DFT results

When Sn2Si4C3Ge3 (#25) (-1% biaxial strain parallel to (010)) is calculated with TPSS, the density of states N(E) averaged over approximately EF ± 0.4 eV is 0.063 states/eV per atom. We ran rev-vdW-DF2 on Y8Se3 (#166) and found that its density of states N(E) averaged over approximately EF ± 0.4 eV is 1.059 states/eV per atom. We ran DFT (r2SCAN) on TiNbCo4 (F-43m) and found that its density of states N(E) averaged over approximately EF ± 0.4 eV is 1.205 states/eV per atom, its spin polarization near the Fermi level is 4.58 % and its maximum atom-resolved spin moment is 1.450 μB. When In8Ge3 (#12) is calculated with optB88-vdW (remark: doubtful: the k-mesh, or the interpolation on it, may be too coarse), the density of states N(E) averaged over approximately EF ± 0.4 eV is 0.434 states/eV per atom. We ran WC on Sc2Zr6AsP3 (#38) and found that its density of states N(E) averaged over approximately EF ± 0.4 eV is 0.616 states/eV per atom. We ran EV93 on Co3CuSe4S4 (#12) and found that its density of states N(E) averaged over approximately EF ± 0.4 eV is 0.601 states/eV per atom. When YCo3 (#166) (uniaxial [0001] strain of +2.4%) is calculated with vdW-DF-cx, the density of states N(E) averaged over approximately EF ± 0.4 eV is 1.357 states/eV per atom, the spin polarization near the Fermi level is -53.94 % and the maximum atom-resolved spin moment is 1.353 μB. Experiment gives unstrained YCo3 (R-3m) an ordered moment of 0.8 μB (single crystal, for Co, polarised neutron diffraction). When Cd2SnSTeSe (#63) (at the lattice parameters of Pb2SnSTeSe) is calculated with DFT (LDA), the density of states N(E) averaged over approximately EF ± 0.4 eV is 0.285 states/eV per atom.